DFT results

At the PBEsol level, SrCuGe(11-20) surface [P6_3/mmc] (slab thickness = 6.2 Å) shows a theoretical band gap of 0.0 eV. At the SOGGA level, the (110) facet of aluminum antimonide (AlSb) [P4_2/mnm] (slab thickness = 13.3 Å) shows a theoretical band gap of 0.6 eV. As measured, bulk AlSb (zincblende, F-43m) has a band gap of 1.6 eV (0 K). According to r2SCAN, Pt2AgCu4(11-20) surface [R3m] (slab thickness = 4.0 Å) has a theoretical band gap of 0.0 eV. According to HSE06, MgSc4Al5(110) surface [P4/mmm] (slab thickness = 6.7 Å) has a theoretical band gap of 0.0 eV. According to HSE06, UBN(100) surface [Cmcm] (slab thickness = 7.1 Å) has a theoretical band gap of 0.0 eV. According to GW (G0W0@PBE), potassium bromide (KBr) [R3m] has a theoretical band gap of 6.6 eV. When KBr (Fm-3m) is measured, the band gap is 7.4 eV. According to LDA, the (001) surface of ZrGe [Pnma] (5.4 Å film) has a theoretical band gap of 0.0 eV. Measurements on bulk ZrGe (Pnma) find a band gap of 0 eV (metallic, no gap). At the PBEsol level, LaNi3Si2(10-10) surface [P6_3/mmc] (slab thickness = 3.4 Å) shows a theoretical band gap of 0.0 eV. At the HSE06 level, CdHgTeS [Cc] shows a theoretical band gap of 0.8 eV. At the r2SCAN level, Cu4Mg2SiGeSe4S4 [Amm2] shows a theoretical band gap of 1.0 eV. According to PBEsol, Rb2NbCl6(111) surface [Fm-3m] (slab thickness = 23.0 Å) has a theoretical band gap of 0.0 eV. According to HSE12s, the (010) facet of thallium(I) triiodide (TlI3) [Pnma] (slab thickness = 12.4 Å) has a theoretical band gap of 2.6 eV. According to PBE0, RbLiZnTe2 [I-4m2] has a theoretical band gap of 3.0 eV. According to DD-r2SCANH, Na3BaSr2AsSb2 [Amm2] has a theoretical band gap of 1.9 eV. According to LDA, the (100) surface of IrRh3 [I4/mmm] (3.8 Å film) has a theoretical band gap of 0.0 eV. According to HSE06+D3(BJ), TaMo3S4Se4 [Pm] has a theoretical band gap of 0.0 eV. According to evGW@r2SCAN, Sr3SeS2 [P-3m1] has a theoretical band gap of 4.1 eV. At the HSE06 level, MnPdS2(10-10) surface [R-3m] (slab thickness = 3.6 Å) shows a theoretical band gap of 0.0 eV. At the HSE06 level, the (10-11) surface of Ta2NbIn2Se6 [R32] (5.1 Å film) shows a theoretical band gap of 0.0 eV. At the vdW-DF2 level, the (11-20) surface of YSeF [P63/mmc] (7.9 Å film) shows a theoretical band gap of 2.2 eV. At the HISS+SOC level, Ta3Mn(110) surface [P4/mmm] (slab thickness = 6.6 Å) shows a theoretical band gap of 0.0 eV. At the r2SCAN+D3(BJ)-ATM level, Mg2CdO3(010) surface [Cc] (slab thickness = 5.0 Å) shows a theoretical band gap of 2.3 eV. At the HSEsol level, a (0001) thin film of gadolinium(III) oxide (Gd2O3) (around 12 Å in thickness) shows a theoretical band gap of 5.2 eV. At the PBEsol level, LaAg2Sn(11-20) surface [P6_3/mmc] (slab thickness = 11.9 Å) shows a theoretical band gap of 0.0 eV. According to rVV10, Nb2TiSe6 [C2/m] has a theoretical band gap of 0.0 eV. According to PBEsol, Y5RhAu4(101) surface [P4/mmm] (slab thickness = 10.3 Å) has a theoretical band gap of 0.0 eV. According to HSE06, the (11-20) surface of Cr2AlC [R-3m] (4.2 Å film) has a theoretical band gap of 0.0 eV. In experiments on bulk Cr2AlC (MAX phase, P63/mmc), the band gap is 0 eV (a metal, no gap). At the GAM level, a (010) thin film of Ni3AsS (~13 Å thick, indexed on the ordered crystal's axes, outermost S replaced by Te) shows a theoretical band gap of 0.0 eV. According to r2SCAN, a (001) film of Na2TiO3 (about 8 Å thick, with Li for the outermost Na) has a theoretical band gap of 4.0 eV. At the r2SCAN level, Y2IrNi(010) surface [Amm2] (slab thickness = 7.7 Å) shows a theoretical band gap of 0.0 eV. At the HSE06 level, WTiSiGe3(100) surface [C2] (slab thickness = 10.5 Å) shows a theoretical band gap of 0.0 eV. According to HSEsol, IrSbAs [P2_1/c] has a theoretical band gap of 1.3 eV. Experimentally, IrSbAs (phase not stated) has a band gap of 0.4 eV (ceramic, approximate thermal gap, sintered sample, data up to 800 K, resistivity versus temperature).